DFT results

Compound & Symmetry & System & Functional & Remark & Result & measured \\
\hline
Ba2Ta2O7 & Imma & +2.25% biaxial strain in the (010) plane, other dimensions held & PET-MAD-S 1.6 (machine-learned potential) & - & strain energy 15.05 meV/atom; avg. in-plane stress (+ = tension) 6.912 GPa & - \\
NiPtCd$_2$Al$_8$ & P2/m, monoclinic & +1.5% biaxial strain parallel to (001), zero out-of-plane strain & DFT-PBE & - & mean density of states in a window of roughly ±0.4 eV centred on E$_F$ 0.317 states/eV per atom & - \\
RuFeTe₂Se₂ & #10 & +1.5% (100) biaxial strain, out-of-plane dimension fixed & DFT-PBE & doubtful & strain energy 6.954 meV/atom; avg. in-plane stress (+ = tension) 3.663 GPa & - \\
Cr$_2$CoTl & Fm$\bar{3}$m, cubic & - & DFT-PBE & - & calculated bandgap 0.0 eV & - \\
TaMoCo3Ni3 & Pm & - & DFT-PBEsol & - & mean density of states in a window of roughly ±0.2 eV centred on E$_F$ 0.735 states/eV per atom & - \\
lithium iron(III) diphosphate (LiFeP$_2$O$_7$) & P2$_1$, monoclinic & - & DFT-PBEsol & - & minimum distance from O to its nearest neighbors 1.517 Å; maximum first-shell bond length around oxygen 1.617 Å & - \\
SnSi11 & C222 & at 3 GPa & DFT-PBEsol & - & mean density of states in a window of roughly ±0.4 eV centred on E$_F$ 0.359 states/eV per atom & - \\
Ga$_2$AlAs$_3$ & P3m1, trigonal & biaxial ε$_∥$ = +2.4%, (0001) plane & PET-MAD-S 1.6 (machine-learned potential) & - & V/N 24 Å³ per atom & - \\
rock-salt indium monoarsenide & - & biaxial ε$_∥$ = -0.8%, (111) plane & GFN1-xTB (tight binding) & - & strain energy -0.252 meV/atom; avg. in-plane stress (+ = tension) 0.194 GPa & - \\
hexagonal zinc monoselenide & - & - & PBE+D3(BJ) & - & energy relative to zinc blende 5.19 meV/atom & - \\
beta-trigermanium tetranitride & P6$_3$/m, hexagonal & - & DFT (LDA) & - & calculated bandgap 1.8 eV & - \\
δ-tungsten mononitride & - & biaxial ε$_∥$ = -0.8%, (0001) plane & DFT-PBEsol & - & V/N 10 Å³ per atom & unstrained WN (P-6m2): volume 10.23 Å³/atom (diffraction) \\
titanium(IV) oxide (TiO$_2$) & P3$_2$21, trigonal & +1.6% biaxial strain parallel to (0001), zero out-of-plane strain & PW91 & - & minimum optical phonon frequency ω$_{min}$ at the Γ point (imaginary modes negative) -34.31 cm⁻¹ & - \\
VAlB4 & Pmmm & - & MACE-MPA-0 (machine-learned potential) & - & B$_0$ 295 GPa & - \\
YLuGa$_2$O$_6$ & I$\bar{4}$2m, tetragonal & - & HSE06@PBE & - & calculated E$_g$^dir 5.482 eV & - \\
TaAsI & P3m1 & - & PBE+D3(BJ) & - & mean density of states in a window of roughly ±0.2 eV centred on E$_F$ 0.686 states/eV per atom; ⟨v$_F$⟩ 4.087 10⁵ m/s & - \\
cubic lead hafnium oxide & - & - & LAK & - & V/N 14 Å³ per atom & PbHfO3 (Pbam): volume 14.10 Å³/atom (100 K, diffraction) \\
LiPbTiH$_6$ & P4$_2$/mmc, tetragonal & - & vdW-DF-cx & doubtful: it includes the strain energy of another functional's geometry & energy relative to the F$\bar{4}$3m ordering 32.83 meV/atom & - \\
HfSSe & - & two-dimensional (2D) nanosheet, under an in-plane biaxial strain of +2% & DFT-PBEsol & - & electron affinity (EA) 5.0 eV & - \\
Li2Cl3 & R-3c & - & DFT (LDA) & - & V/N 17 Å³ per atom & - \\
Zn3S2Se & P3m1 & +4.5% biaxial strain in the (0001) plane, other dimensions held & HSE06@PBE & - & calculated E$_g$^dir 2.209 eV & - \\
TiSnS2Se2 & - & sheet & DFT-r2SCAN & - & electron work function 6.1 eV & - \\
Bi$_5$SbSeTe$_8$ & - & two-dimensional (2D) nanosheet, under an in-plane biaxial strain of -1% & HSE06@PBE & - & electron affinity (EA) 4.2 eV & - \\
AuSbH$_4$ & Cmmm, orthorhombic & pressure: 4.5 GPa & PBE+D3(BJ) & - & V/N 11 Å³ per atom & - \\